First-principles data

Q: What does PET-OMat-S (machine-learned potential) give for Ag1 As1 I1 Ni1 (space group R3m, #160) (remark: without LO-TO splitting)?
A: The highest Γ-point phonon frequency is 187 cm⁻¹.

Q: What does rSCAN give for fcc Ir (space group Fm-3m)?
A: The electronic density of states near the Fermi level (within about 0.2 eV) is 0.896 states/eV per atom and the average Fermi velocity is 8.077 10⁵ m/s.

Task: estimate the TPSS result for C5 Nb1 Ta4 (space group R-3m, #166) (-2% [0001] uniaxial strain).
Answer: electronic density of states near the Fermi level (within about 0.2 eV) 0.350 states/eV per atom

When AuCuZn2 (Fm-3m) is measured, the volume is 14.26 Å³/atom (diffraction).
Task: estimate the PET-MAD-S 1.6 (machine-learned potential) result for Heusler AuCuZn2.
Answer: volume per atom 14 Å^3/atom

Task: estimate the PBE+D3(BJ) result for Al2 Bi1 O8 P1 (space group P222, #16) (remark: doubtful).
Answer: hole conductivity effective mass (directional harmonic mean) 4.375 m_e

Q: What does DFT (PBEsol) give for HgZn3S3Te (space group Cm) (-0.75% uniaxial strain along [001])?
A: The elastic strain energy is 0.223 meV/atom and the uniaxial stress σ (positive in tension) is -0.417 GPa.

Q: What does PET-MAD-S 1.6 (machine-learned potential) give for Al1 As2 Ga2 Sb1 (space group I-4m2, #119)?
A: The elastic stiffness c44 is 49.18 GPa, the isotropic Poisson ratio (VRH) is 0.247, the Vickers hardness (empirical model) is 5.678 GPa, the polycrystalline longitudinal elastic wave velocity vl is 4.786 km s⁻¹, the polycrystalline transverse sound velocity is 2.773 km s⁻¹ and the elastic Debye temperature θD is 314.2 K.

Q: What does vdW-DF-cx give for SnZnS2 (space group P4mm)?
A: The volume per atom is 22 Å^3/atom.

Task: estimate the r2SCAN meta-GGA result for cubic PbZrO3 (space group Pm-3m, #221) (remark: doubtful: it includes the strain energy of another functional's geometry).
Answer: formation energy per atom -2.7 eV atom⁻¹

When LiCl (Fm-3m) is measured, the Poisson's ratio is 0.248 (NaCl structure, polycrystal, 298 K, Voigt-Reuss-Hill average of single-crystal constants, from single-crystal elastic constants), the longitudinal speed of sound is 5.26 km/s (NaCl structure, polycrystal, derived from elastic constants and density, VRH average), the transverse speed of sound is 3.058 km/s (298 K) and the Debye temperature is 422 K (calorimetric, low-temperature limit).
Task: estimate the DFT (PBE) result for rock-salt LiCl (space group Fm-3m).
Answer: isotropic Poisson ratio (VRH) 0.237, polycrystalline longitudinal elastic wave velocity vl 5.344 km s⁻¹, polycrystalline transverse sound velocity 3.136 km s⁻¹ and elastic Debye temperature θD 401.9 K

Task: estimate the r²SCAN+D4 result for AuGaOSe (space group Pmm2) (at 2 GPa).
Answer: electronic density of states near the Fermi level (within about 0.2 eV) 0.374 states/eV per atom

Q: What does DFT-LDA give for Al2 Ni1 Ru1 (space group P4/mmm, #123)?
A: The a is 2.952 Å, the length of lattice vector c is 5.627 Å, the density ρ is 7.239 g/cm³ and the nearest-neighbor distance averaged over all atoms is 2.514 Å.

Q: What does DFT (PBE) give for C1 Si3 Y5 (space group P6_3/mcm, #193) (+3.6% [1-100] uniaxial strain)?
A: The volume per atom is 23 Å^3/atom.

Task: estimate the mBJ result for NaLiBi2Se4 (space group P4mm).
Answer: theoretical band-gap energy 0.5 eV

Q: What does PBE+D3(BJ) give for Ga2TeSe (space group P-3m1) (+3.6% biaxial strain in the (0001) plane, other dimensions held) (remark: without LO-TO splitting)?
A: The highest Γ-point phonon frequency is 277 cm⁻¹.

Q: What does DFT (PBE) give for As1 Nb2 P2 Ta1 (space group Cm, #8)?
A: The formation energy per atom is -0.9 eV atom⁻¹.

Task: estimate the MACE-MPA-0 (machine-learned potential) result for Nb1 O4 Ti1 (space group Pca2_1, #29) ((100) biaxial strain, ε = -3.6%).
Answer: elastic strain energy 20.14 meV/atom and mean biaxial stress (tension positive) -7.662 GPa

Q: What does DFT (PBEsol) give for F2 Hf1 Te1 (space group P4/mmm, #123) ((001) biaxial strain, ε = -2%)?
A: The a is 4.022 Å, the length of lattice vector c is 5.485 Å, the density ρ is 6.439 g/cm³, the nearest-neighbor distance averaged over all atoms is 2.194 Å, the shortest Hf nearest-neighbour distance is 2.011 Å and the first-shell Hf bond distance (max.) is 2.011 Å.

Task: estimate the optB88-vdW result for Mo1 O6 W1 (space group Pm, #6) ((001) biaxial strain, ε = +2.4%) (remark: doubtful).
Answer: average electron effective mass 1.10 m_e

Measurements on ZnS (P63mc) find a hole mass of 0.49 m_e (in the basal plane, top).
Task: estimate the PBEsol+D3 result for wurtzite ZnS (space group P6_3mc, #186).
Answer: hole conductivity effective mass (directional harmonic mean) 0.445 m_e

Q: What does rev-vdW-DF2 give for O5 Pb2 Sb2 (space group P-3m1, #164)?
A: The formation energy per atom is -1.1 eV atom⁻¹.

Task: estimate the PET-OMAD-S+D3(BJ) (machine-learned potential) result for Hg1 S2 Zn1 (space group P3m1, #156).
Answer: elastic stiffness c44 18.89 GPa

Task: estimate the DFT (PBEsol) result for Al2 Ge3 N8 Zn3 (space group Cmm2, #35) ((001) biaxial strain, ε = +1.5%).
Answer: theoretical band-gap energy 0.0 eV

Task: estimate the DFT (PBE) result for Cu2 In1 O4 Sc1 (space group C2/m, #12) (in the unit cell of Cu2InAlO4).
Answer: average electron effective mass 0.51 m_e